Simulation summary

Crystal & Symmetry & Case & Functional & Remark & Result & measured \\
\hline
ordered ReO3-type FeZrF$_6$ & - & - & DFT (PBE) & - & D(E) averaged from about 0.2 eV below to about 0.2 eV above E$_F$ 0.793 states/eV per atom; spin polarization around the Fermi energy -100 %; largest atomic spin magnetic moment 3.608 μ_B & - \\
Cs$_2$CdTe$_2$O$_6$ & R$\bar{3}$m & - & SevenNet-0+D3(BJ) (machine-learned potential) & - & second-order elastic constant C$_{44}$ 10.80 GPa; isotropic Poisson ratio (VRH) 0.329; aggregate compressional wave velocity V$_P$ 3.426 km/s; S-wave velocity of the polycrystalline material 1.731 km/s; Debye temperature derived from elastic moduli 212.0 K & - \\
TaNb & Cmmm & - & DFT (r2SCAN) & - & D(E) averaged from about 0.2 eV below to about 0.2 eV above E$_F$ 1.341 states/eV per atom; mean Fermi speed 5.546 10⁵ m/s & - \\
In$_2$GaAlP$_2$As$_2$ & Pm & +3.6% biaxial strain in the (010) plane & DFT (PBE) & - & E(ε) − E(0) 24.61 meV atom⁻¹; direction-averaged in-plane stress σ$_{ip}$ (positive for tension) 4.184 GPa & - \\
PbRuO3 & Pm-3m & at 5 GPa & DFT (PBEsol) & - & N(E$_F$) 0.614 states/eV per atom; spin polarization around the Fermi energy -1.92 %; largest atomic spin magnetic moment 0.562 μ_B & - \\
AgNbO3 & Cmcm & +1% uniaxial strain along [001] & PET-OMAD-S (machine-learned potential) & - & atomic volume 12 Å³/atom & unstrained AgNbO3 (Pbcm): volume 12.15 Å³/atom (292 K, diffraction) \\
SnGeSi$_2$O$_8$ & Cmmm & - & DFT (r2SCAN) & - & m$_h$* (harmonic average over directions) 1.353 mₑ; G$_H$ 158.6 GPa; E$_{VRH}$ 397.4 GPa & - \\
Ti2TaNbCo8 & P3m1 & - & PET-OMat-S (machine-learned potential) & - & atomic volume 12 Å³/atom & - \\
YRu2RhSi2 & Cmmm & - & PET-OMat-S (machine-learned potential) & - & bulk modulus B 179 GPa & - \\
matlockite-type SrFBr & - & - & rev-vdW-DF2 & - & electron effective mass m* 0.32 mₑ & - \\
FeCoNi & P3m1 & +2.4% shear strain between [0001] and [1-100] & PET-OMat-S (machine-learned potential) & - & E(ε) − E(0) 0.693 meV atom⁻¹; shear stress 0.818 GPa & - \\
SnP3 & R-3m & - & DFT (PBE) & without LO-TO splitting & highest optical phonon frequency at Γ 391 1/cm & - \\
tetragonal BiOCl & P4/nmm & - & hybrid DFT (HSE06) & - & calculated E$_g$ (direct) 4.107 eV & smallest direct gap 3.5 eV (298 K, optical absorption) \\
Na$_2$Mg$_2$CS & P4mm & - & DFT (LDA) & - & calculated E$_g$ (direct) 1.128 eV & - \\
LaNi$_4$Cu$_2$Al$_6$ & Immm & - & DFT (PBE) & - & cell parameter a 4.991 Å; b 8.550 Å; unit-cell edge length c 8.819 Å & - \\
KEuHfMoO$_6$ & F$\bar{4}$3m & - & LAK & - & net magnetic moment μ 0.8 μ_B/atom & - \\
SiO$_2$ & Ima2 & - & PBE0@PBE & - & calculated E$_g$ (direct) 8.435 eV & SiO2 (P42/mnm): optical gap 8.75 eV (single crystal, 290 K, optical absorption threshold) \\
AgPd & P3m1 & -1.2% biaxial strain in the (11-20) plane & PET-OMat-S (machine-learned potential) & - & E(ε) − E(0) 2.611 meV atom⁻¹; direction-averaged in-plane stress σ$_{ip}$ (positive for tension) -2.081 GPa & - \\
NiAg$_2$Cu$_4$ & I4mm & -3% biaxial strain in the (001) plane & EAM (force field) & - & E(ε) − E(0) 4.408 meV atom⁻¹; direction-averaged in-plane stress σ$_{ip}$ (positive for tension) -1.983 GPa & - \\
Mg4GeSiO8 & P3m1 & - & rigid-ion Morse (force field) & without LO-TO splitting & highest optical phonon frequency at Γ 887 1/cm & - \\
CsVRe$_2$O$_8$ & P$\bar{3}$m1 & - & PBE+U & - & largest atomic spin magnetic moment 2.410 μ_B & - \\
CdSn3O4 & P4mm & on the lattice of MgSn3O4 & DFT (LDA) & doubtful: the gap is so narrow that the bands may be inverted & m$_h$* (harmonic average over directions) 0.768 mₑ & - \\
TaNb$_2$C$_3$ & Immm & on the lattice of TaNb2N3 & DFT (r2SCAN) & - & D(E) averaged from about 0.2 eV below to about 0.2 eV above E$_F$ 0.304 states/eV per atom & - \\
AlPd$_6$Au & P4/mmm & on the lattice of MgPd6Au & DFT (PBEsol) & - & average nearest-neighbor distance 2.731 Å; average Al-site bond length (12 nearest neighbors) 2.735 Å & - \\